RPBE+D3 gives β-Sn3N4 (remark: doubtful: it includes the strain energy of another functional's geometry) a formation energy of 0.39 eV per atom.
TPSS predicts that MgMn4S6 (R-3) has an electronic DOS in a window of about ±0.4 eV centered on the Fermi energy of 0.515 states/eV per atom, a spin polarisation of the electronic states near the Fermi level of -35.25 % and a maximum local spin moment of 4.124 μ_B.
r²SCAN gives cubic Au6SbAsO8 (P23) a theoretical density of 10.64 g/cm^3, an average nearest-neighbor distance ⟨dNN⟩ of 2.039 Å, a cell length a of 6.171 Å and an Au-site bond length averaged over the 4 nearest neighbours of 2.327 Å.
MACE-MPA-0 (machine-learned potential) gives tetragonal HfMo2SnO8 (P-4m2) a lowest q = 0 optical phonon frequency ν_opt (minus sign if imaginary) of 55.10 1/cm.
PBEsol gives monoclinic SnGe2SiO8 (P2/m) a static relative permittivity of 13.2.
Experiment gives Au (Fm-3m) a shear modulus of 27 GPa (fcc), a Young's modulus of 82.7 GPa (wrought), a C11 of 186 GPa (single crystal, 298 K, adiabatic) and a C12 of 161 GPa. PBE predicts that Au (Fm-3m) has an electronic DOS in a window of about ±0.2 eV centered on the Fermi energy of 0.293 states/eV per atom, a mean carrier speed at the Fermi energy of 13.26 10⁵ m/s, a G_Hill of 19.56 GPa, a Young's modulus (Voigt–Reuss–Hill average) of 56.05 GPa, a single-crystal elastic constant C11 of 154.7 GPa and a single-crystal elastic constant C12 of 132.1 GPa.
PBE+D3(BJ) gives rhombohedral LiCu3O2 (R-3m) a hole eff. mass (directional harmonic avg.) of 0.502 m0.
PBE gives orthorhombic Cr2PAs (Pmn2_1) (+3% uniaxial strain along [010], other dimensions held) (remark: doubtful) a net magnetization of 0.45 μB per atom.
PET-OMat-S (machine-learned potential) gives cubic La3Pb (Pm-3m) an atomic volume of 32.8 Å3/atom.
r²SCAN gives tetragonal Ba2HfRuO6 (P4/mmm) (+1.6% biaxial strain in the (001) plane) (remark: not the ground state) an electronic DOS in a window of about ±0.2 eV centered on the Fermi energy of 0.239 states/eV per atom, a spin polarisation of the electronic states near the Fermi level of -75.45 %, a maximum local spin moment of 1.595 μ_B and an average in-plane stress (σxx + σyy)/2 (tensile > 0) of 4.767 GPa.
PBE predicts that tetragonal InAlSb2 (P-4m2) (-1.5% biaxial strain in the (001) plane) has a cell length a of 4.473 Å, a cell parameter along the c axis of 6.512 Å, a theoretical density of 4.910 g/cm^3, an average nearest-neighbor distance ⟨dNN⟩ of 2.735 Å, a smallest first-neighbour distance of aluminum of 2.701 Å and a largest Al–ligand distance in the first coordination shell of 2.701 Å.
PBEsol gives cubic RuPtMn2 (F-43m) (on the lattice of FePtMn2) (remark: doubtful) an average nearest-neighbor distance ⟨dNN⟩ of 2.540 Å and a Ru-site bond length averaged over the 8 nearest neighbours of 2.540 Å.
Measurements on unstrained AlP (F-43m) find an electronic permittivity of 7.54. Measurements on unstrained AlP (zincblende, F-43m) find a refractive index of 3 (at 500 nm). PBE+D3 gives zinc-blende AlP (F-43m) (-1% biaxial strain in the (001) plane) a mean clamped-ion dielectric constant of 8.104, a n∞ (orientational average) of 2.847 and a ne − no of 0.019.
PBEsol predicts that rhombohedral Ti3NbCo8 (R3m) has a cell length a of 4.644 Å, a cell parameter along the c axis of 22.75 Å, a theoretical density of 8.300 g/cm^3 and an average nearest-neighbor distance ⟨dNN⟩ of 2.440 Å.
r²SCAN gives tetragonal Cu2PbSnTe4 (I-4) (+2.4% biaxial strain in the (100) plane) a calculated band-gap energy of 0.00 eV.
When HfO2 (P21/c) is measured, the volume is 11.53 Å³/atom (diffraction). SevenNet-l3i5 (machine-learned potential) predicts that rutile HfO2 (P42/mnm) has an atomic volume of 12.7 Å3/atom.
PBE gives orthorhombic NbZr3C2Ge2 (Cmm2) an electronic DOS in a window of about ±0.2 eV centered on the Fermi energy of 0.564 states/eV per atom.
PBE predicts that trigonal InAlN2 (P3m1) (at 6 GPa) has an atomic volume of 12.8 Å3/atom.
PBE predicts that Hg2SnF6 (P-31m) has an atomic volume of 17.7 Å3/atom.
As measured, unstrained Al4C3 (D71, R-3m) has a = 3.33, c = 24.94 Å. As measured, unstrained Al4C3 (R-3m) has a density of 3 g/cm³ (X-ray density, X-ray diffraction). PBE predicts that rhombohedral Al4C3 (-2% uniaxial strain along [0001]) has a cell length a of 3.365 Å, a cell parameter along the c axis of 24.63 Å, a theoretical density of 2.970 g/cm^3, an average nearest-neighbor distance ⟨dNN⟩ of 1.961 Å, a smallest first-neighbour distance of carbon of 1.904 Å and a largest C–ligand distance in the first coordination shell of 2.174 Å.
PBE+U predicts that monoclinic Cs2Li4Fe2O5 (P2_1/c) has an atomic volume of 17.5 Å3/atom.
PBEsol gives tetragonal HfWO4 (P4/mmm) an atomic volume of 10.1 Å3/atom.
r²SCAN predicts that rhombohedral Cu3TeS3Cl (R3m) (remark: doubtful) has a CBM effective mass of 0.70 m0.
r²SCAN gives hexagonal Pd8Ge3Si (P-6m2) (on the lattice of Ni8Ge3Si) an average nearest-neighbor distance ⟨dNN⟩ of 2.353 Å and a mean radius of the first coordination shell around the palladium site of 2.550 Å.
PET-OMat-S (machine-learned potential) gives monoclinic TiMnSi2 (P2_1) (remark: without LO-TO splitting) a highest phonon wavenumber at q = 0 (without LO–TO splitting) of 456 1/cm.
PET-OMat-S (machine-learned potential) gives WMoIrAg (Pmm2) a formation energy of 0.20 eV per atom.
rev-vdW-DF2 gives hexagonal NbW3S8 (P-6m2) an atomic volume of 18.3 Å3/atom.
MACE-MPA-0 (machine-learned potential) predicts that TiRu6Ge3Si3 (P3m1) has a formation energy of -0.28 eV per atom.
optB88-vdW gives fluorite-type AuAl2 (+1% uniaxial strain along [111], other dimensions held) a lowest q = 0 optical phonon frequency ν_opt (minus sign if imaginary) of 206.3 1/cm.
PBE+U gives tetragonal BaEuSi4As4 (P4_2mc) a formation energy of -0.50 eV per atom.
SCAN predicts that monoclinic Ge2STe (Pm) (-0.8% biaxial strain in the (100) plane) (remark: doubtful: the gap is so narrow that the bands may be crossed or inverted) has a calculated band-gap energy of 0.14 eV.
When PdNiGe (PbFCl type, P4/nmm) is measured, the density is 9.74 g/cm³ (X-ray density, X-ray diffraction). PBEsol predicts that hexagonal PdNiGe (P6_3/mmc) has a theoretical density of 9.926 g/cm^3, an average nearest-neighbor distance ⟨dNN⟩ of 2.485 Å, a cell length a of 4.187 Å, a cell parameter along the c axis of 5.239 Å and a Pd-site bond length averaged over the 11 nearest neighbours of 2.635 Å.